Computed values

We ran PET-OMAD-S (machine-learned potential) on wurtzite HgTe in P63mc and found that its volume per atom is 34.6 Å³/atom. Experiment gives HgTe (F-43m) a volume of 33.70 Å³/atom (diffraction). We ran GGA-PBEsol on Cu3In2 in R-3m and found that its DOS within ~0.2 eV of E_F is 0.360 states/eV per atom. We ran HSE06+D3 on Re2Nb2S7Te in Pm (+1.5% uniaxial strain along [010]) and found that its largest Re–ligand distance in the first coordination shell is 2.657 Å and its average lateral strain is -0.324 %. When Ga5N2P2As in C222_1 is calculated with HSE (remark: doubtful: it includes the strain energy of another functional's geometry), the configurational energy (Imm2 ordering taken as zero) is -0.677 meV/atom.